Simulation summary

Formula & Symmetry & observed & Method & Computed widest gap near the Fermi level [eV] & Computed gap between filled and empty levels [eV] \\
\hline
β-TeO$_{3}$ & - & band gap 3.25 eV (VF3-type rhombohedral (phase I, beta-TeO3), powder) & DD-PBE0 & 3.311 & 3.311 \\
Al$_{21}$SiP$_{11}$As$_{9}$ & P3, no. 143 & - & DFT (PBEsol) & 1.152 & 0.000 \\